crystal & space group & case & experimental value & theory & result \\
\hline
Ge$_3$Si$_2$C & P3m1, #156 & -1.5% biaxial strain in the (0001) plane & - & SCAN & DOS within ~0.2 eV of E$_F$ 0.082 states/eV per atom \\
SnC$_7$ & Pmm2, #25 & at 2 GPa & - & r2SCAN & DOS within ~0.2 eV of E$_F$ 0.077 states/eV per atom \\
CdCu$_3$SnSiO$_8$ & R3m, #160 & - & - & PBEsol & a 5.772 Å; unit-cell parameter c 16.30 Å; mass density 6.121 g/cm^3; mean distance to the closest neighbouring atom 1.863 Å; smallest first-neighbour distance of copper 1.941 Å; distance from copper to the furthest atom in its first coordination sphere 2.263 Å \\
Mn$_3$B & Cmcm, #63 & on the lattice of Re3B & - & LDA (VWN) & DOS within ~0.2 eV of E$_F$ 1.397 states/eV per atom; spin polarization P close to the Fermi level 27.61 %; largest on-site spin moment 2.622 μ_B \\
RbGdNb$_2$O$_7$ & P4/mmm, #123 & - & - & PBE+U & a 3.911 Å; unit-cell parameter c 11.28 Å \\
Zn$_4$Se$_2$STe & Pm, #6 & -1.5% biaxial strain in the (010) plane & - & PBEsol & cell volume per atom 22 Å3/atom \\
ordered Cd$_{0.5}$Zn$_{0.5}$Te & P3m1, #156 & - & - & PBE0@PBE & theoretical minimum direct band gap 2.274 eV \\
stishovite (SiO$_2$) & - & at 4 GPa & SiO2 (P42/mnm) at ambient pressure: optical gap = 8.75 eV (single crystal, 290 K, optical absorption threshold) & GW (G0W0 from PBE) & theoretical E$_{gap}$ 8.1 eV \\